Calculations on wurtz-stannite Li2CdSnS4 with PBEsol yield an orientationally averaged effective hole mass (harmonic average) of 0.766 mₑ. With WC, we obtain for tetragonal In2BAlN4 (space group I-4) a computed energy band gap of 1.55 eV. With PBE+D3(BJ), we obtain for hexagonal WMo3Se8 (space group P-6m2) (uniaxially strained by +0.5% along [1-100]) a computed direct band gap of 1.346 eV. With HSE06, we obtain for Mg2SSe (space group P-4m2) a computed energy band gap of 3.74 eV. Calculations on tetragonal Al4P3As (space group P-4m2) with AM05 yield a minimum optical phonon frequency ω_min at the Γ point (imaginary modes negative) of 93.75 cm⁻¹. Calculations on orthorhombic Re3Co3Pt2 (space group Amm2) with PBE yield a computed energy band gap of 0.00 eV. Calculations on cubic Zr4CN3 (space group Pm-3m) with PBEsol yield a heat of formation of -1.74 eV atom⁻¹. With PET-OMat-S (machine-learned potential), we obtain for CaC2-III an energy per atom referenced to the I4/mmm structure of 1.01 meV per atom. Calculations on HfZr2O6 (space group I4/mmm) (at 6 GPa) with PBE yield a computed direct band gap of 3.731 eV. With r2SCAN+D3(BJ)-ATM, we obtain for W4Se5Te3 (space group Pm) a computed direct band gap of 1.119 eV. Calculations on rhombohedral Hf2ZrNb2N5 (space group R3m) with r2SCAN yield an electronic density of states near the Fermi level (within about 0.2 eV) of 0.320 states/eV per atom. With HSE06@PBE, we obtain for a two-dimensional crystal of SnSSe (biaxially strained in plane by +1.2%) (remark: doubtful) a CBM depth below vacuum of 4.86 eV. With PBEsol, we obtain for monoclinic Fe5Co2MnPtNi (space group Pm) (remark: doubtful) an electronic density of states near the Fermi level (within about 0.2 eV) of 0.906 states/eV per atom. With LDA, we obtain for Pb2SSe (space group R-3m) (remark: doubtful: it includes the strain energy of another functional's geometry) a heat of formation of -0.55 eV atom⁻¹. Calculations on orthorhombic YCr2Fe4Ge6 (space group Cmcm) with PBE yield a largest on-site spin moment of 1.960 μ_B. Experimentally, unstrained TiO2 (anatase, I41/amd) has a band gap of 3.2 eV (bulk value). Calculations on orthorhombic TiO2 (space group Pnma) ((001) in-plane biaxial strain of -4.5%) with GW (G₀W₀@PBEsol) yield a computed energy band gap of 5.06 eV. Calculations on tetragonal InBSb2 (space group P-4m2) ((001) in-plane biaxial strain of +2%) with PBE yield a volume per atom of 27.1 Å^3/atom. When CdCl2 (R-3m) is measured, the volume is 24.94 Å³/atom (diffraction). With PBE+D4, we obtain for rhombohedral CdCl2 (space group R-3m) a volume per atom of 25.1 Å^3/atom. Calculations on rhombohedral Cs6OBr4 (space group R-3c) (with the lattice vectors of Cs6OCl4) with PBE yield an avg. NN distance rNN of 3.135 Å and a mean first-shell distance ⟨R⟩ for the Br site of 3.667 Å. Calculations on LiAu (space group P2/m) with PET-MAD-S 1.6 (machine-learned potential) yield a volume per atom of 15.7 Å^3/atom. Calculations on rhombohedral BiNiO3 (space group R3c) with SevenNet-l3i5 (machine-learned potential) (remark: doubtful: it relaxed to a cell whose proportions differ from the given one's by over 8%) yield an arithmetic mean of the Voigt and Reuss shear moduli of 48.39 GPa, a VRH Young's modulus of 126.6 GPa, a single-crystal elastic constant C11 of 199.2 GPa, a single-crystal elastic constant C12 of 102.9 GPa, a single-crystal elastic constant C13 of 78.44 GPa and a single-crystal elastic constant C33 of 119.0 GPa. Calculations on trigonal TiTaW2 (space group P-3m1) with PBEsol yield a cell parameter a of 4.500 Å, a unit-cell edge length c of 11.02 Å, a D_calc of 15.38 g/cm^3, an avg. NN distance rNN of 2.711 Å, a minimum first-shell distance around Ta of 2.701 Å and a maximum first-shell Ta–neighbour separation r_max of 3.179 Å. With PET-OMAD-S (machine-learned potential), we obtain for monoclinic In4PO4I (space group C2/m) a volume per atom of 18.9 Å^3/atom. Calculations on orthorhombic Ta3WO8 (space group Cmmm) with r2SCAN yield a volume per atom of 11.6 Å^3/atom. Calculations on Pb2ZrNbO6 (space group Fm-3m) (+0.75% shear strain between [110] and [001]) with MACE-MPA-0 (machine-learned potential) yield a strain-induced change in total energy of -18.89 meV per atom and a shear stress of 0.542 GPa. With HSE06@PBE, we obtain for monoclinic Ga5AlN6 (space group Cm) ((100) in-plane biaxial strain of +3%) a computed energy band gap of 2.73 eV. With SevenNet-0 (machine-learned potential), we obtain for orthorhombic InGaPSb (space group Pmm2) (with the lattice vectors of InGaAsSb) (remark: without LO-TO splitting) a highest phonon wavenumber at q = 0 (without LO–TO splitting) of 257 cm⁻¹. With PBE, we obtain for a two-dimensional crystal of TaS2 a work function φ of 5.11 eV. Calculations on trigonal Au3In (space group P-3m1) with PBEsol yield a D_calc of 15.84 g/cm^3, an avg. NN distance rNN of 2.821 Å, a cell parameter a of 3.133 Å, a unit-cell edge length c of 8.702 Å and an avg. NN distance at the Au site (12 neighbors) of 2.978 Å. With LDA, we obtain for a two-dimensional crystal of GeSnS2Se2 (uniaxial strain of +2.4% parallel to the shortest primitive vector, no Poisson relaxation) an effective mass of electrons of 0.34 mₑ. Calculations on orthorhombic In4Al2P3As3 (space group Pmm2) with PBE+D3 yield a heat of formation of -0.35 eV atom⁻¹. Calculations on rhombohedral CoMn (space group R-3m) with MACE-MPA-0 (machine-learned potential) yield a volume per atom of 10.7 Å^3/atom.